Compound  Space group  Case  Functional  Remark  Calculated band gap [eV]  observed
zinc-blende CdTe  F-43m  +1.2% biaxial strain in the (001) plane  PBE  -  0.50  unstrained CdTe (β, F-43m): band gap = 1.44 eV (300 K)
ordered W$_{0.75}$Mo$_{0.25}$Se$_2$  Pmm2, No. 25  (010) biaxial strain, ε$_∥$ = +4.5%, ε$_⊥$ = 0  HSE06@PBE  -  0.99  -
Ga$_5$InP$_5$As  P3m1, No. 156  uniaxially strained by +2% along [0001], zero transverse strain  HSE06@PBE  -  1.27  -
LaMnMg$_2$ intermetallic  P4/mmm, No. 123  fixed LaMnAl$_2$ cell  PBE  -  0.00  -
ZnMg$_2$STe$_2$  P3m1, No. 156  -  HSEsol  -  1.38  -
KHClF  Ima2, No. 46  -  HSE06  -  6.69  -
magnesium iodide  P4$_2$/nmc, No. 137  -  HSE06  -  4.32  -
ordered Mg$_{0.2}$Hg$_{0.8}$S  I$\bar{4}$, No. 82  ε_[110] = +1.5%, uniaxial  HSE06  -  1.14  -
Al2SeS  Pmn21  -1.6% uniaxial strain along [100]  HSE06@PBE  -  2.45  -
ordered Si$_{0.25}$Ge$_{0.75}$O$_2$  C2, No. 5  ε_[010] = -1%, uniaxial  PBE  -  3.89  -
GeBi$_2$SeTe$_3$  Imm2, No. 44  -  HSE06  -  0.20  -
TaWTiN$_3$ (tantalum tungsten titanium nitride)  P$\bar{6}$2c, No. 190  -  PBEsol  -  0.00  -
GeSi$_2$N$_4$  Pm, No. 6  ε_[010] = +3%, uniaxial  PBE+D3  -  3.29  -
NiFe intermetallic  P4mm, No. 99  -  r2SCAN  -  0.00  -
Ba2ZnTeO6  Fm-3m  -2% biaxial strain in the (001) plane  PBE  doubtful: the gap is so narrow that the bands may be crossed or inverted  0.02  unstrained Ba2ZnTeO6 (12-layer polytype, R-3m): band gap = 3.52 eV (powder, UV-visible absorption)
NiSi2  Fm-3m  +1.5% shear strain between [001] and [110]  LDA  -  0.00  -